Simulation summary

According to rMS-RPBEl, MgPb2Sn2Se5 (R3m) has a mean atomic volume of 27.2 Å3/atom.

At the SevenNet-l3i5 (machine-learned potential) level, In2Al3P4Sb (R3m) shows a ΔHf of -0.34 eV/atom.

According to rVV10, 2H-MoTe2 has a ΔHf of -0.18 eV/atom. Experiment gives MoTe2 (P21/m) a formation enthalpy of -84 kJ/mol, or -0.2902 eV/atom (powder, 298.15 K, quoted from O'Hare and Hope).

At the PBEsol+DMFT level, WRu2Zn (Fm-3m) shows a theoretical VBM–CBM gap of 0.00 eV.

According to HSE06, Zr3Ti2Zn (P4/mmm) has a theoretical VBM–CBM gap of 0.00 eV.

At the r2SCAN level, ordered Cs0.2K0.8H (C2/m) (-1.5% biaxial strain in the (001) plane, other dimensions held) shows a total (electronic + ionic) dielectric constant of 8.1.

According to OFR2, MoPt2-type CrNi2 has a mean atomic volume of 10.5 Å3/atom.

According to SG4, NbRu (Pmmn) has a mean atomic volume of 15.6 Å3/atom. Experiment gives NbRu (P4/mmm) a volume of 15.21 Å³/atom (diffraction).

According to MACE-MPA-0 (machine-learned potential), Ni2AgGe (P4/mmm) has a mean atomic volume of 13.3 Å3/atom.

At the r2SCAN50 level, P2Se5 (Fdd2) shows a theoretical lowest direct band-gap energy E_dir of 5.207 eV.

According to PBEsol, HfNb5Au2 (P-4m2) has a mean atomic volume of 17.7 Å3/atom.

According to BEEF-vdW, CsCaP (P4/nmm) has a Debye temperature from elastic wave velocities of 193.6 K.

According to Stillinger-Weber (force field), Zn2SSe (P-4m2) has a mean atomic volume of 21.5 Å3/atom.

According to PET-OMAD-S (machine-learned potential), W2N (P63/mmc) (+1.6% biaxial strain in the (0001) plane) has a strain energy Es of 11.08 meV/atom and a mean in-plane stress (negative in compression) of 9.503 GPa.

According to PBEsol, Zr6GaSb (Pm-3) (on the lattice of Ta6GaSb) has an intrinsic resistivity at 300 K of 58.1 μΩ-cm.

At the r2SCAN+rVV10 level, Hf4RuCo (I422) shows a ΔHf of -0.31 eV/atom.

At the PBEsol level, V3Fe5 (R32) (remark: doubtful) shows a mean atomic volume of 11.3 Å3/atom.

According to r2SCAN, ScGa2 (P6/mmm) has a mean atomic volume of 17.5 Å3/atom. In the lab, ScGa2 (Imma) shows a volume of 18.06 Å³/atom (diffraction).

At the PBEsol level, LaOs2Al2B (P4/mmm) (remark: without LO-TO splitting) shows a highest-frequency Γ mode without LO–TO splitting of 626 cm^-1.

According to PBEsol, ordered HgSe0.8Te0.2 (R-3m) (remark: doubtful) has a D(E) averaged from about 0.2 eV below to about 0.2 eV above EF of 0.425 states/eV per atom.

According to HSE06, Li2YScSe2S2 (P2/m) has a theoretical VBM–CBM gap of 2.42 eV.

At the r2SCAN level, Y3Au2Ga (P4/mmm) (+0.75% uniaxial strain along [100]) shows a D(E) averaged from about 0.2 eV below to about 0.2 eV above EF of 0.523 states/eV per atom, a strain energy Es of 0.427 meV/atom and a uniaxial stress σ (positive in tension) of 0.546 GPa.

According to PET-OMat-S+D3(BJ) (machine-learned potential), Be2Cd2HgS5 (R3m) (remark: without LO-TO splitting) has a highest-frequency Γ mode without LO–TO splitting of 636 cm^-1.

According to HSE06, LaAl2Si2 (P-3m1) (+2% biaxial strain in the (0001) plane) has a mean atomic volume of 22.2 Å3/atom.